DFT results

We ran PBEsol0 on Ba3In2O6 [I4/mmm] (-1.6% biaxial strain in the (100) plane) and found that its calculated bandgap is 2.97 eV. When unstrained Ba3In2O6 (tetragonal, I4/mmm) is measured, the band gap is 2.8 eV (powder).

We ran r2SCAN+rVV10 on WSSe [P-3m1] and found that its calculated bandgap is 0.82 eV. As measured, WSSe (P3m1) has an optical gap of 1.89 eV (film, 1 layer, 4 K, reflectance contrast and photoluminescence).

When KLaTi2O6 [Amm2] is calculated with LDA (remark: doubtful: it includes the strain energy of another functional's geometry), the formation enthalpy is -3.42 eV atom⁻¹.

We ran SCAN on ordered Na0.75Li0.25S [P3m1] (under biaxial strain of +1% in the (0001) plane) and found that its calculated minimum direct band gap is 1.695 eV.

When MnSnTa2O8 [C2/m] (no spin) is calculated with r2SCAN (remark: doubtful: it includes the strain energy of another functional's geometry), the energy referenced to the solution from a ferromagnetic initial guess is 3264 meV per Mn atom.

When MoZrS5 [Pm] is calculated with PET-OMAD-S (machine-learned potential), the formation enthalpy is -0.64 eV atom⁻¹.

When PtNi [P2] (uniaxial [001] strain of +0.8%) is calculated with PBE, the unit cell dimension a is 4.583 Å, the b-axis length is 5.359 Å, the lattice parameter c is 4.667 Å, the theoretical density is 15.57 g/cc, the average nearest-neighbor distance ⟨dNN⟩ is 2.619 Å and the distance from nickel to the closest atom in its first coordination shell is 2.602 Å.

We ran SevenNet-0 (machine-learned potential) on HfZr3Se8 [Amm2] and found that its cell volume per atom is 23.8 A^3/atom.